With GGA-PBEsol, we obtain for the Co-Ni-In compound CoNi11In6 (Cm, No. 8) a theoretical energy gap of 0.00 eV.

With HSEsol, we obtain for mercury gallium selenide (I-42m, No. 121) a theoretical energy gap of 1.60 eV. In the lab, HgGa2Se4 (I-4) shows a band gap of 1.95 eV (single crystal, photoelectric measurements).

Calculations on K2Cu8S7 (I-4m2) with r²SCAN yield a theoretical energy gap of 0.00 eV.

With HSE, we obtain for the sodium magnesium silicide Na2MgSi (P63/mmc, No. 194) a theoretical energy gap of 0.38 eV.

With GGA-PBE, we obtain for the K-Au compound KAu2 (I4/mmm, No. 139) a theoretical energy gap of 0.00 eV.

With r²SCAN, we obtain for the Zr-Cu-Al compound ZrCu4Al (F-43m, No. 216) a theoretical energy gap of 0.00 eV.

Calculations on Rb2ScGaCl6 (Fm-3m) with HSE yield a theoretical energy gap of 3.60 eV.

With r²SCAN, we obtain for the uranium aluminum silicide UAlSi (I-4m2, No. 119) a theoretical energy gap of 0.00 eV.

With r2SCANh, we obtain for ilmenite cadmium titanate (R-3, No. 148) a theoretical energy gap of 4.42 eV. When CdTiO3 (R-3) is measured, the band gap is 3.98 eV (film, 125.07 nm, UV-Vis transmission).

Calculations on lithium hafnate (C2/c, No. 15) with HSE yield a theoretical energy gap of 6.06 eV.

Calculations on BBa2BrO3 (P-3m1, No. 164) with HSE yield a theoretical energy gap of 4.89 eV.

Calculations on AsI2Th2 (R-3m, No. 166) with r2SCAN+rVV10 yield a theoretical energy gap of 0.00 eV.